Crystal; Space group; System; Functional; Remark; Result; expt.
SmPdH3; #63; -; HSE06+D3; -; formation enthalpy -0.65 eV/atom; -
magnesium peroxide; #205; -; r²SCAN; -; formation enthalpy -1.87 eV/atom; formation enthalpy = -148.9 kcal/mol (298 K)
ErSiO; #166; -; r2SCAN+rVV10; -; "lattice thermal conductivity κa at room temperature from r2SCAN BTE calculations 19.05 W/m·K; lattice thermal conductivity along the b axis at room temperature (BTE, r2SCAN) 19.05 W/m·K; phonon thermal conductivity along the c axis at room temperature from r2SCAN Boltzmann transport calculations 8.15 W/m·K; mean free path above which phonons carry half of the heat at room temperature (Boltzmann transport, r²SCAN) 66.9 nm; directionally averaged lattice thermal conductivity κl at room temperature for a monoisotopic composition (Peierls–Boltzmann equation, r2SCAN) 15.65 W/m·K; four-phonon (4ph) share of scattering among the phonons responsible for heat transport at room temperature from the Peierls–Boltzmann equation in r2SCAN 3.5 %"; -
MgZn7O8; #156; -; AMSET without the carriers' screening of phonons (r2SCAN's bands fitted to HSE06's, with spin-orbit coupling); -; "fraction of hole scattering due to polar phonons in the pure crystal at 900 K 92 %; p-type power factor anisotropy at 900 K (AMSET, best-axis peak over worst-axis value at the same doping) 1.0; (S²σ)_max for hole doping along the highest-PF axis (AMSET, T = 900 K) 6.9 μW/(cm K²); AMSET-predicted p-type electrical conductivity at a carrier density of 10¹⁹ cm⁻³ and T = 900 K 2 S/cm; μp from AMSET at 900 K and 10¹⁹ holes/cm³ 1 cm² V⁻¹ s⁻¹"; -
MgZrN2; #141; -; r²SCAN; -; formation enthalpy -1.61 eV/atom; -
CuPt-ordered GaAlAs2; R3m; -; AMSET without the carriers' screening of phonons (r2SCAN's bands fitted to HSE06's, with spin-orbit coupling); -; "fraction of hole scattering due to polar phonons in the pure crystal at 600 K 89 %; p-type power factor anisotropy at 600 K (AMSET, best-axis peak over worst-axis value at the same doping) 1.1; (S²σ)_max for hole doping along the highest-PF axis (AMSET, T = 600 K) 31.5 μW/(cm K²); AMSET-predicted p-type electrical conductivity at a carrier density of 10¹⁹ cm⁻³ and T = 600 K 94 S/cm; μp from AMSET at 600 K and 10¹⁹ holes/cm³ 59 cm² V⁻¹ s⁻¹"; -
MnFe3Si4(11-23) surface; #146; -; r²SCAN; -; surface energy 1.97 J m⁻²; -
Ti3W13; Amm2; (013) surface; r²SCAN; -; surface energy 3.58 J m⁻²; -
Pb2Pr4I3; #164; -; r²SCAN; -; "λ⟨ω²⟩ (r2SCAN) 31 meV²; logarithmic average phonon frequency ω_log in r2SCAN 8.4 meV"; -
KMgP; P4/nmm; -; PBEsol, with HSE06's band energies; -; "acoustic phonon contribution to electron resistivity (to the nearest 5%) 0.00 %; electron momentum relaxation time 28 fs; electron mobility along the highest-mobility axis (full matrix elements) 230 cm² V⁻¹ s⁻¹; magnitude of the thermoelectric power α for electron doping of 10¹⁸ cm⁻³ within that model 270 μV K⁻¹; DOS effective mass m*d of electrons with HSE06 band energies 0.23 mₑ; ab-plane electron mobility μe for tetragonal, trigonal or hexagonal symmetry 230 cm² V⁻¹ s⁻¹"; -
Sr8Fe8O23; #139; -; r2SCAN+U; the magnetic order is undecided; magnetic moment 0.67 Bohr magnetons per atom; -
zirconium digermanide; #63; -; a learned potential, Reuss's bound at 300 K, on a structure that the potential relaxed and DFT didn't; -; Reuss bulk modulus at room temperature from a machine-learning interatomic potential 114.1 GPa; -
CaCu3Mn2Ru2O12(100) surface; #201; -; r²SCAN; -; surface energy 1.38 J m⁻²; -
Zn2SiS4; #121; -; HSE; -; "BTE-calculated a-axis lattice thermal conductivity κL at room temperature at the HSE06 level 11.60 W/m·K; κph,b (300 K, HSE06 BTE) 11.60 W/m·K; phonon thermal conductivity along c at room temperature from Boltzmann transport calculations with the HSE06 hybrid functional 16.43 W/m·K; HSE06 BTE mean free path Λ50 at 50% thermal conductivity accumulation at room temperature 169.9 nm; orientation-averaged phonon thermal conductivity at room temperature excluding phonon-isotope scattering (BTE with the HSE06 hybrid functional) 13.80 W/m·K; 4-phonon scattering normalised by total scattering for heat-transporting modes at room temperature (phonon Boltzmann equation, HSE06 hybrid DFT) 10.9 %"; -
Ca2Zr7O16; R-3; -; r²SCAN; -; formation enthalpy -3.69 eV/atom; -
Zr5CuIn3; #193; -; GGA-PBEsol; -; V/N 20.8 Å³ per atom; -
zircon-type gadolinium vanadate; -; -; r2SCAN+U; -; magnetic moment 0.00 Bohr magnetons per atom; -
La4Pt2Bi; #122; -; r2SCAN+rVV10; -; theoretical VBM–CBM gap 0.00 eV; -
ScSbS3; #62; -; HSE06, on the structure from r2SCAN+rVV10, of the electrons alone, at long wavelengths; -; "HSE06 birefringence 0.222; HSE06 refractive index 2.742"; -
ZrMn6Ga2Sn4; #191; -; r²SCAN; -; V/N 18.0 Å³ per atom; -
Sc3Ti2N4; #164; -; rev-vdW-DF2; -; magnetic moment 0.00 Bohr magnetons per atom; -
Sr5P8; C2/m; -; r2SCAN+rVV10; -; r2SCAN-BTE phonon thermal conductivity at room temperature, maximised over all directions 3.40 W/m·K; -
PrMgGa3; #63; -; the Hubbard-I limit (on PBEsol, with multiplets scaled to measurement); -; "f-ion valence in the Hubbard-I approximation 3; valence-band-to-f charge-transfer energy in the Hubbard-I approximation 2.6 eV"; -
Sc3AsTe3; P21/m; (001) surface; r2SCAN+rVV10; -; electron work function 5.05 eV; -